Computed values

A sheet of ScGe2SbSe5 (P3m1) (1 ML) was studied in rev-vdW-DF2, where its calculated energy gap equals 0.77 eV.
matlockite-type SrFBr (P4/nmm) was studied in PBE0@PBE, where its calculated energy gap equals 7.14 eV.
NaSbTeSe (P2/m) was studied in PBE0@PBE, where its calculated energy gap equals 1.55 eV.
a (11-20)-oriented Al2GaSb3 surface (P3m1) (d_slab = 8.8 Å) was studied in PBE0@PBE, where its calculated energy gap equals 1.94 eV.
a (100)-oriented SnGeSi4 surface (Imm2) (4.0-Å-thick slab passivated with hydrogen) was studied in HSE06@PBE, where its calculated energy gap equals 2.26 eV.
Within DFT (PBE), alpha-quartz SiO2 (P3221) is found to have a calculated energy gap of 5.82 eV. Measurements on it find a band gap of 8.9 eV (hexagonal, direct).
GeHf2N4 (Pm) was studied in hybrid DFT (HSE06), where its calculated energy gap equals 2.63 eV.
RuCoNiCu (I-4m2) was studied in DFT (r2SCAN), where its calculated energy gap equals 0.00 eV.
alpha-quartz-type BeF2 was studied in DFT (r2SCAN), where its calculated energy gap equals 9.43 eV.
Within LAK, a (001)-oriented α-PbO2-type SnO2 surface (d_slab = 5.3 Å) is found to have a calculated energy gap of 1.46 eV. Measurements on SnO2 (Pbcn) find a band gap of 3.74 eV (film, optical transmission).
The (0001) surface of InCu3O2 (R-3m) (9.7 Å film) was studied in DFT (r2SCAN) (remark: doubtful: so small a gap may close between the k-points), where its calculated energy gap equals 0.08 eV.
The (11-20) surface of KSn2AsBr2 (P-6m2) (4.2 Å film) was studied in hybrid DFT (HSE06), where its calculated energy gap equals 1.77 eV.
PbMgSeTe (R3m) was studied in DFT (r2SCAN), where its calculated energy gap equals 0.89 eV.
a (11-20)-oriented InCuAg2 surface (P3m1) (d_slab = 7.4 Å) was studied in DFT (r2SCAN), where its calculated energy gap equals 0.00 eV.
a (010)-oriented fergusonite TaLuO4 surface (C2/c) (d_slab = 5.4 Å) was studied in DFT (PBE), where its calculated energy gap equals 4.10 eV.
Within GLLB-SC, AlN (Fm-3m) is found to have a calculated energy gap of 7.68 eV. In experiments on AlN (2H, P63mc), the band gap is 6.2 eV (direct).
a (11-20)-oriented InAg surface (P3m1) (d_slab = 7.8 Å) was studied in DFT (LDA), where its calculated energy gap equals 0.00 eV.
ThY3P8 (Pm) was studied in DFT (PBEsol), where its calculated energy gap equals 0.00 eV.
GaInO3 (R3c) was studied in DFT (LDA), where its calculated energy gap equals 1.30 eV. In the lab, GaInO3 (β-Ga2O3 type, C2/m) shows a band gap of 3.3 eV (approximate).
Within HSE06@PBE, a (100)-oriented Ga2InN3 surface (Cmc21) (d_slab = 5.0 Å) is found to have a calculated energy gap of 2.10 eV.
Within DFT (r2SCAN), Sc4O3S3 (R32) is found to have a calculated energy gap of 1.72 eV.
a (100)-oriented GaIn2N3 surface (Cmc21) (d_slab = 10.4 Å) was studied in HSE06@PBE, where its calculated energy gap equals 1.28 eV.
Within HSEsol, BN (P-6m2) is found to have a calculated energy gap of 5.59 eV. When BN (P-6m2) is measured, the optical gap is 6.04 eV (deep-UV cryogenic micro-photoluminescence of the exciton).
Within HSE06@PBE, a (010)-oriented AlGa3As2P2 surface (Cm) (d_slab = 3.9 Å) is found to have a calculated energy gap of 2.53 eV.